{"formula": "GaAlAsSb", "sg": "Pmm2", "xc": "r²SCANh", "computed smallest direct gap [eV]": 1.093}
{"formula": "L12 Fe3Ga", "sg": "Pm-3m", "case": "+1.5% shear strain between [001] and [110]", "xc": "PBEsol", "density of states within about 0.2 eV of the Fermi level [states/eV per atom]": 0.563, "mean Fermi velocity [10⁵ m/s]": 2.604, "spin polarisation near the Fermi level [%]": -0.73, "largest spin moment on one atom [μB]": 2.342, "energy relative to the unstrained cell [meV/atom]": 1.108, "shear stress [GPa]": 2.034, "expt.": "unstrained Fe3Ga (Fm-3m): ordered moment = 1.7 μB (for Fe)"}
{"formula": "Si-III", "xc": "BEEF-vdW", "volume [Å³/atom]": 18.5, "expt.": "volume = 18.26 Å³/atom (diffraction)"}
{"formula": "Zn3PI3", "sg": "Pm", "xc": "PBEsol", "energy of formation [eV/atom]": -0.56}